Ba4SeS5 [Cm] by PET-OMAD-S (machine-learned potential) => formation energy -1.63 eV/atom
BeZn4Se2Te3 [#8], at a pressure of 3 GPa by PBEsol => computed band gap 1.31 eV
ZnAu2Al [P4/mmm], on the lattice of MgAu2Al by PBEsol => resistivity times mean free path, ρλ (in the basal plane) 9.965 10⁻¹⁶ Ω m², resistivity times mean free path, ρλ (along c) 9.228 10⁻¹⁶ Ω m²
1T-titanium ditelluride [#164], [1-100]–[11-20] shear strain: +4.5% by LDA => density of states within about 0.2 eV of the Fermi level 0.490 states/eV per atom, mean Fermi velocity 4.483 10⁵ m/s, energy relative to the unstrained cell 5.770 meV/atom, shear stress 1.617 GPa
ordered Ga0.2Al0.8N [#71], at a pressure of 3 GPa by HSE06 => computed band gap 4.64 eV
CdHgZn4S6 [#156] by r2SCAN (remark: without LO-TO splitting) => highest zone-center phonon frequency 337 cm-1
bismuth oxytelluride [#139] by r2SCAN+D3(BJ)-ATM => formation energy -0.99 eV/atom
NaCaLaBr6 [#143] by PET-MAD-S 1.6 (machine-learned potential) => shear modulus (Hill average) 15.65 GPa, Young's modulus (Hill average) 41.03 GPa, elastic constant C11 52.28 GPa, elastic constant C12 23.28 GPa, elastic constant C13 30.78 GPa, elastic constant C33 51.39 GPa
CoPtF6 [R-3], -0.8% biaxial strain in the (10-10) plane by PBEsol (remark: doubtful: two programs disagree under PBEsol) => computed band gap 0.36 eV
Na2YBiSe4 [#10] by PBEsol => bulk modulus 39 GPa
half-Heusler CuMgBi [#216] by optB88-vdW => lowest optical phonon at the zone centre (negative if imaginary) 134.0 cm⁻¹
TiAgZnIn [P4mm] by PBEsol => density of states within about 0.2 eV of the Fermi level 0.560 states/eV per atom, mean Fermi velocity 3.910 10⁵ m/s, shear modulus (Hill average) 43.82 GPa, Young's modulus (Hill average) 115.8 GPa, elastic constant C11 158.1 GPa, elastic constant C12 77.06 GPa
magnesium carbonate [#150], uniaxially strained by +2% along [0001] by MS0 => volume 9.5 Å³/atom; vs experiment: unstrained MgCO3 (R-3c): volume = 9.31 Å³/atom (297 K, diffraction)
Al7P2Sb5 [#160] by HSE06 => computed band gap 0.92 eV
MgBi2O6 [#12] by r2SCAN => mean electron effective mass 0.22 m_e
Ag2CdSnS2Se2 [Fmm2] by HSE06 => mean electron effective mass 0.13 m_e
B5P2As2Sb [#160] by PET-MAD-S 1.6 (machine-learned potential) => shear modulus (Hill average) 120.2 GPa, Young's modulus (Hill average) 279.7 GPa, elastic constant C11 311.3 GPa, elastic constant C12 62.82 GPa, elastic constant C13 37.78 GPa, elastic constant C33 347.2 GPa
Al3PAsSb [P3m1], +2.4% biaxial strain in the (11-20) plane by B3PW91 => computed band gap 1.41 eV
chalcopyrite magnesium silicon phosphide by LDA (remark: doubtful: it includes the strain energy of another functional's geometry) => formation energy -0.43 eV/atom
MgZrTiO5 [#36], at a pressure of 2 GPa by r2SCAN => volume 12.3 Å³/atom
TlAg2InCl6 [#148] by DD-RSH-CAM => computed band gap 5.50 eV
NaLiRaSnSe4 [I-4] by r2SCAN+D3(BJ) => volume 28.8 Å³/atom
WNbGe2Si2 [#8] by SCAN => density of states within about 0.2 eV of the Fermi level 0.261 states/eV per atom
Cd3Zn3S2Te4 [#8], +1.5% biaxial strain parallel to (001) by HSE06 => volume 29.3 Å³/atom